{"formula": "MnIrCoGe", "sg": "F-43m", "case": "at 6 GPa", "xc": "GGA-PBEsol", "remark": "without LO-TO splitting", "highest phonon wavenumber at q = 0 (without LO–TO splitting) [cm-1]": 263}
{"formula": "AgBiBr₆Cs₂ double perovskite", "measured": "highest zone-centre phonon 177 cm⁻¹ (by Raman spectroscopy, on a single crystal)", "xc": "GGA-PBEsol", "remark": "without LO-TO splitting", "highest phonon wavenumber at q = 0 (without LO–TO splitting) [cm-1]": 175}
{"formula": "CdZn₂Zr", "sg": "P4/mmm, tetragonal", "case": "on the lattice of MgZrZn2", "xc": "GGA-PBEsol", "remark": "without LO-TO splitting", "highest phonon wavenumber at q = 0 (without LO–TO splitting) [cm-1]": 199}
{"formula": "Pt₂Se₇TeZr₂", "sg": "P3m1, trigonal", "xc": "rVV10", "remark": "without LO-TO splitting", "highest phonon wavenumber at q = 0 (without LO–TO splitting) [cm-1]": 242}
{"formula": "Ti", "sg": "P6/mmm, hexagonal", "case": "+0.75% uniaxial strain along [0001]", "xc": "DFT-LDA", "remark": "without LO-TO splitting", "highest phonon wavenumber at q = 0 (without LO–TO splitting) [cm-1]": 218}
{"formula": "H", "sg": "Pa-3, cubic", "case": "at 3 GPa", "measured": "H2 (P63/mmc) at ambient pressure: highest zone-centre phonon 4150 cm⁻¹ (coherent Raman spectroscopy of the Q1(0) vibron)", "xc": "HSE06+D3", "remark": "without LO-TO splitting", "highest phonon wavenumber at q = 0 (without LO–TO splitting) [cm-1]": 4377}
{"formula": "L12 TiPt3", "sg": "Pm-3m", "case": "+2% uniaxial strain along [111]", "xc": "HSE06 hybrid DFT", "remark": "without LO-TO splitting", "highest phonon wavenumber at q = 0 (without LO–TO splitting) [cm-1]": 181}
{"formula": "Ta2S5", "sg": "C2/m", "xc": "GGA-PBEsol", "remark": "without LO-TO splitting", "highest phonon wavenumber at q = 0 (without LO–TO splitting) [cm-1]": 507}
{"formula": "D019 Ir₃Mo", "case": "+1.2% biaxial strain in the (11-20) plane", "xc": "GGA-PBEsol", "remark": "without LO-TO splitting", "highest phonon wavenumber at q = 0 (without LO–TO splitting) [cm-1]": 212}
{"formula": "Ag₂MgSn", "sg": "P4/mmm, tetragonal", "xc": "GGA-PBEsol", "remark": "without LO-TO splitting", "highest phonon wavenumber at q = 0 (without LO–TO splitting) [cm-1]": 229}
{"formula": "LaSc4", "sg": "I4/mmm", "case": "+1.2% uniaxial strain along [001]", "xc": "SevenNet-l3i5 (machine-learned potential)", "remark": "without LO-TO splitting", "highest phonon wavenumber at q = 0 (without LO–TO splitting) [cm-1]": 174}
{"formula": "Ba₂HfS₄", "sg": "I4/mmm, tetragonal", "case": "-2.25% biaxial strain in the (001) plane, other dimensions held", "xc": "r2SCAN meta-GGA", "remark": "without LO-TO splitting", "highest phonon wavenumber at q = 0 (without LO–TO splitting) [cm-1]": 410}
{"formula": "Mn₂Pb₂Y", "sg": "I4/mmm, tetragonal", "xc": "PET-OMat-S (machine-learned potential)", "remark": "not the ground state; without LO-TO splitting", "highest phonon wavenumber at q = 0 (without LO–TO splitting) [cm-1]": 185}
{"formula": "LuS₄Ta", "sg": "C2/c, monoclinic", "case": "+0.5% uniaxial strain along [001]", "xc": "GGA-PBEsol", "remark": "without LO-TO splitting", "highest phonon wavenumber at q = 0 (without LO–TO splitting) [cm-1]": 433}
{"formula": "Cd₃SeSnTe₃", "sg": "R3m, rhombohedral", "case": "on the lattice of Cd3ZnSeTe3", "xc": "r2SCAN meta-GGA", "remark": "without LO-TO splitting", "highest phonon wavenumber at q = 0 (without LO–TO splitting) [cm-1]": 183}
{"formula": "B1 CTa", "case": "+1.5% uniaxial strain along [111]", "xc": "DFT-LDA", "remark": "without LO-TO splitting", "highest phonon wavenumber at q = 0 (without LO–TO splitting) [cm-1]": 566}
{"formula": "CSi₇", "sg": "I-42m, tetragonal", "case": "at 7.5 GPa", "xc": "r2SCAN meta-GGA", "remark": "without LO-TO splitting", "highest phonon wavenumber at q = 0 (without LO–TO splitting) [cm-1]": 751}
{"formula": "ZrIn2Ga", "sg": "I4/mmm", "case": "at 0.5 GPa", "xc": "PET-MAD-S 1.6 (machine-learned potential)", "remark": "without LO-TO splitting", "highest phonon wavenumber at q = 0 (without LO–TO splitting) [cm-1]": 193}
{"formula": "Mo3AlGa2Sb3", "sg": "Fmm2", "case": "-2.4% biaxial strain in the (100) plane", "xc": "PET-OMAD-S (machine-learned potential)", "remark": "without LO-TO splitting", "highest phonon wavenumber at q = 0 (without LO–TO splitting) [cm-1]": 350}
{"formula": "HfSi", "sg": "Cmcm, orthorhombic", "xc": "PET-OMAD-S (machine-learned potential)", "remark": "without LO-TO splitting", "highest phonon wavenumber at q = 0 (without LO–TO splitting) [cm-1]": 399}
{"formula": "Cr₇Mo", "sg": "I4/mmm, tetragonal", "case": "+2% biaxial strain in the (001) plane, other dimensions held", "xc": "r2SCAN meta-GGA", "remark": "without LO-TO splitting", "highest phonon wavenumber at q = 0 (without LO–TO splitting) [cm-1]": 330}
{"formula": "WC-type NNb", "sg": "P-6m2, hexagonal", "case": "+2.4% shear strain between [11-20] and [0001]", "xc": "SOGGA", "remark": "without LO-TO splitting", "highest phonon wavenumber at q = 0 (without LO–TO splitting) [cm-1]": 576}
{"formula": "CoPdPt2N", "sg": "P4/mmm", "xc": "MACE-MPA-0 (machine-learned potential)", "remark": "without LO-TO splitting", "highest phonon wavenumber at q = 0 (without LO–TO splitting) [cm-1]": 431}
{"formula": "ordered Cd₀.₈Zn₀.₂Te", "sg": "R3m, rhombohedral", "xc": "GGA-PBEsol", "remark": "without LO-TO splitting", "highest phonon wavenumber at q = 0 (without LO–TO splitting) [cm-1]": 182}
{"formula": "As₂Nb", "sg": "P6₄22, hexagonal", "measured": "As2Nb (monoclinic, C2/m): highest zone-centre phonon 300 cm⁻¹ (single crystal, 10 K, polarized Raman scattering)", "xc": "GGA-PBEsol", "remark": "without LO-TO splitting", "highest phonon wavenumber at q = 0 (without LO–TO splitting) [cm-1]": 206}
{"formula": "Br₆LuNa₃", "sg": "R3, rhombohedral", "xc": "HSE06 hybrid DFT", "remark": "without LO-TO splitting", "highest phonon wavenumber at q = 0 (without LO–TO splitting) [cm-1]": 169}
{"formula": "Cu2CaSiSe4", "sg": "I-42m", "xc": "GGA-PBEsol", "remark": "without LO-TO splitting", "highest phonon wavenumber at q = 0 (without LO–TO splitting) [cm-1]": 407}
{"formula": "NbO₄Sr₂", "sg": "I4/mmm, tetragonal", "case": "-1% uniaxial strain along [110]", "xc": "HSEsol", "remark": "without LO-TO splitting", "highest phonon wavenumber at q = 0 (without LO–TO splitting) [cm-1]": 650}
{"formula": "AuSn₂Zr", "sg": "P4/mmm, tetragonal", "xc": "PET-MAD-S 1.6 (machine-learned potential)", "remark": "without LO-TO splitting", "highest phonon wavenumber at q = 0 (without LO–TO splitting) [cm-1]": 206}
{"formula": "AuBa₂Bi", "sg": "Fm-3m, cubic", "xc": "PBEsol+D3(BJ)", "remark": "without LO-TO splitting", "highest phonon wavenumber at q = 0 (without LO–TO splitting) [cm-1]": 95}
{"formula": "Al₂W", "sg": "Cmcm, orthorhombic", "case": "at 3 GPa", "xc": "GGA-PBEsol", "remark": "without LO-TO splitting", "highest phonon wavenumber at q = 0 (without LO–TO splitting) [cm-1]": 431}
{"formula": "Ag₉Li", "sg": "P4/mmm, tetragonal", "case": "on the lattice of Ag9Cu", "xc": "GGA-PBEsol", "remark": "without LO-TO splitting", "highest phonon wavenumber at q = 0 (without LO–TO splitting) [cm-1]": 375}